{"formula": "dhcp Co", "sg": "P63/mmc", "case": "(10-10) surface, 4.3 Å film", "xc": "r2SCAN", "DOS within ~0.2 eV of E_F [states/eV per atom]": 0.769, "spin polarization near the Fermi level [%]": -63.52, "highest spin moment of any atom [μB]": 1.961}
{"formula": "pyrite-type NiS2", "sg": "Pa-3", "case": "(001) surface, 5.5 Å film", "xc": "PBE", "DOS within ~0.2 eV of E_F [states/eV per atom]": 0.528}
{"formula": "hexagonal Co₆TiGe₆(10-11) surface", "sg": "P6/mmm, #191", "case": "3.8 Å film", "xc": "r2SCAN", "DOS within ~0.2 eV of E_F [states/eV per atom]": 0.987}
{"formula": "rhombohedral ZnSiSb₂(11-20) surface", "sg": "R3m, #160", "case": "6.4 Å film", "xc": "r²SCAN+SOC", "DOS within ~0.2 eV of E_F [states/eV per atom]": 0.483}
{"formula": "Ta", "case": "slab model of the (001) surface, about 10 Å thick, with Ti for the outermost Ta", "xc": "PBE", "DOS within ~0.2 eV of E_F [states/eV per atom]": 1.387}
{"formula": "TaNbN2", "sg": "P-6m2", "case": "(11-20) surface, 4.4 Å film", "xc": "LDA", "DOS within ~0.2 eV of E_F [states/eV per atom]": 0.749}
{"formula": "orthorhombic ordered W₀.₅Mo₀.₅Si₂(110) surface", "sg": "Cmme, #67", "case": "5.9 Å film", "xc": "PBE", "DOS within ~0.2 eV of E_F [states/eV per atom]": 0.535}
{"formula": "ThCr2Si2-type Rh₂BaAs₂(101) surface", "sg": "I4/mmm, #139", "case": "11.5 Å film", "xc": "PBEsol", "DOS within ~0.2 eV of E_F [states/eV per atom]": 0.527}
{"formula": "orthorhombic VTiSi₄(110) surface", "sg": "F222, #22", "case": "8.1 Å film", "xc": "PBEsol", "DOS within ~0.2 eV of E_F [states/eV per atom]": 0.668}
{"formula": "hcp Ni", "sg": "P6₃/mmc, #194", "xc": "vdW-DF-cx", "DOS within ~0.2 eV of E_F [states/eV per atom]": 1.972, "⟨v_F⟩ [10⁵ m/s]": 2.006, "spin polarization near the Fermi level [%]": -82.87, "highest spin moment of any atom [μB]": 0.641, "experiment": "Ni (Fm-3m): ordered moment 0.62 μB (for Ni, neutron scattering)"}
{"formula": "orthorhombic TiGeSi(010) surface", "sg": "Fdd2, #43", "case": "6.4 Å film", "xc": "WC", "DOS within ~0.2 eV of E_F [states/eV per atom]": 0.975}
{"formula": "Co3Mn", "sg": "Pm-3m", "case": "(111) surface, 5.9 Å film", "xc": "RPBE", "remark": "doubtful", "DOS within ~0.2 eV of E_F [states/eV per atom]": 1.775}
{"formula": "orthorhombic Mo₃TiN₂(010) surface", "sg": "Imm2, #44", "case": "6.3 Å film", "xc": "r2SCAN", "DOS within ~0.2 eV of E_F [states/eV per atom]": 0.560}
{"formula": "isoferroplatinum (FePt₃)", "case": "(111)-oriented surface, 4.5 Å film", "xc": "PBEsol", "remark": "not the ground state", "DOS within ~0.2 eV of E_F [states/eV per atom]": 1.183, "spin polarization near the Fermi level [%]": -25.62, "highest spin moment of any atom [μB]": 3.229}
{"formula": "C40 TaGe₂(0001) surface", "case": "4.5 Å film", "xc": "r²SCAN+rVV10", "DOS within ~0.2 eV of E_F [states/eV per atom]": 0.524}
{"formula": "cubic Rh(311) surface", "sg": "Fm-3m, #225", "case": "3.4 Å film", "xc": "PBEsol", "DOS within ~0.2 eV of E_F [states/eV per atom]": 1.968}
{"formula": "monoclinic Bi₂In₂Ni₃", "sg": "C2/m, #12", "xc": "PBE", "DOS within ~0.2 eV of E_F [states/eV per atom]": 0.543}
{"formula": "rhombohedral Si₂CGe(11-20) surface", "sg": "R3m, #160", "case": "8.4 Å film", "xc": "r2SCAN", "DOS within ~0.2 eV of E_F [states/eV per atom]": 0.261}
{"formula": "monoclinic MoTaSe₄", "sg": "Cm, #8", "case": "ultrathin sheet, 2 layers", "xc": "r²SCAN+rVV10", "DOS within ~0.2 eV of E_F [states/eV per atom]": 0.545}
{"formula": "trigonal ZrTe₂", "sg": "P-3m1, #164", "case": "ultrathin sheet, 2 layers", "xc": "LDA (VWN)", "DOS within ~0.2 eV of E_F [states/eV per atom]": 0.327}
{"formula": "B11 CuTi", "xc": "PBEsol", "DOS within ~0.2 eV of E_F [states/eV per atom]": 0.625, "⟨v_F⟩ [10⁵ m/s]": 3.790}
{"formula": "Fe2CoNi", "sg": "P4/mmm", "case": "(110) surface, 5.4 Å film", "xc": "PBE", "DOS within ~0.2 eV of E_F [states/eV per atom]": 1.127, "spin polarization near the Fermi level [%]": -71.50, "highest spin moment of any atom [μB]": 2.886}
{"formula": "CuAu-type NiPt(110) surface", "case": "3.8 Å film", "xc": "PBEsol", "DOS within ~0.2 eV of E_F [states/eV per atom]": 2.371}
{"formula": "rock-salt InN", "sg": "Fm-3m", "case": "(001) surface, 9.3 Å film", "xc": "r²SCAN+D4", "DOS within ~0.2 eV of E_F [states/eV per atom]": 0.128}